First-principles data

Compound, Symmetry, System, lab value, Method, Remark, Result
Sc4InSnC2, P-6m2, -, -, HSE12s, -, volume 18.4 Å³ per atom
BiCrF6, R-3, -, -, DFT-r2SCAN, -, net magnetization 0.38 μB/atom
Ga3AlAsSb3, Pmm2, +2.4% biaxial strain in the (100) plane, -, SevenNet-0 (machine-learned potential), -, lowest optical phonon frequency at Γ (imaginary shown as negative) 51.49 cm-1
HgCd2S2Se, R3m, on the lattice of HgMg2S2Se, -, DFT-HSE06, -, lowest optical phonon frequency at Γ (imaginary shown as negative) 21.02 cm-1
WZrGe2, P-6m2, on the lattice of WTiGe2, -, DFT-r2SCAN, -, calculated bandgap energy 0.00 eV
In5N4P, R3m, -, -, r2SCAN-L, -, N(E) within ~0.2 eV of E_F 0.069 states/eV per atom
Hf4PtZn, P4/mmm, -, -, DFT-r2SCAN, -, N(E) within ~0.2 eV of E_F 0.590 states/eV per atom; polarization-averaged intraband plasma energy 3.852 eV; free-carrier plasma energy in the ab plane 4.084 eV; ω_p ∥ c 3.342 eV; direction-averaged resistivity scaling figure of merit (ρ_0λ) 15.50 10⁻¹⁶ Ω m²; basal-plane ρλ 14.00 10⁻¹⁶ Ω m²
Rb3AuI2, I4/mmm, -, -, r2SCAN+D3(BJ), doubtful, m_h* (harmonic average over directions) 1.934 mₑ
Ni2Ga2Pb, P-3m1, -, -, DFT-PBEsol, -, formation enthalpy -0.11 eV per atom
Au3Cu, Cmmm, -, Au3Cu (phase not stated): formation enthalpy = -16.1 kJ/mol (298 K), DFT-HSE06, doubtful: it includes the strain energy of another functional's geometry, formation enthalpy -0.02 eV per atom
α-Sn, Fd-3m, -, -, DFT-PBEsol, -, N(E) within ~0.4 eV of E_F 0.092 states/eV per atom
MgYPdAg, F-43m, -, -, DFT (LDA), -, lowest optical phonon frequency at Γ (imaginary shown as negative) 75.64 cm-1
fcc Pt, -, +1% uniaxial strain along [111], unstrained Pt (Fm-3m): volume = 15.09 Å³/atom (diffraction), MEAM (force field), -, volume 15.1 Å³ per atom
zincblende MgTe, -, +2.25% shear strain between [001] and [110], -, DFT-r2SCAN, -, energy relative to the unstrained structure 1.028 meV/atom; stress in shear 0.432 GPa
Ta2Nb2S7Se, P3m1, -, -, DFT-r2SCAN, doubtful: it includes the strain energy of another functional's geometry, formation enthalpy -1.16 eV per atom
SrIrRhO6, P312, -, -, DFT-r2SCAN, -, net magnetization 0.22 μB/atom
Ca2Rh2Hg, Immm, -, -, BLYP, -, formation enthalpy -0.74 eV per atom
Na2LiPb, F-43m, -, -, DFT (LDA), -, N(E) within ~0.2 eV of E_F 0.501 states/eV per atom; ⟨v_F⟩ 5.564 10⁵ m/s; G_Hill 10.01 GPa; Hill-averaged Young's modulus 26.17 GPa; C11 27.84 GPa; C12 20.16 GPa
LaSc2O4I, P4/mmm, -, -, SCAN, doubtful: the cell isn't fully relaxed, calculated smallest direct gap 2.217 eV
NbAu, P4/mmm, -, -, PET-OMat-S (machine-learned potential), -, C44 106.5 GPa; VRH Poisson's ratio 0.324; longitudinal wave velocity of the polycrystalline aggregate 4.441 km s⁻¹; polycrystalline shear wave velocity 2.268 km s⁻¹; Debye temperature (elastic) 290.1 K
MgZn3Te4, R3m, -, -, AM05, -, lowest optical phonon frequency at Γ (imaginary shown as negative) 27.30 cm-1
HfTiSe2Te2, Pm, "+1.5% biaxial strain in the (100) plane, other dimensions held", -, vdW-DF-C09, -, N(E) within ~0.2 eV of E_F 0.315 states/eV per atom; energy relative to the unstrained structure 4.030 meV/atom; ⟨σ_∥⟩ (tension positive) 1.813 GPa
YRhTe, F-43m, -, -, HSE12, -, calculated bandgap energy 1.07 eV
Rb4H4TeSSe2, Cm, -, -, HSE12s, -, lowest optical phonon frequency at Γ (imaginary shown as negative) 29.06 cm-1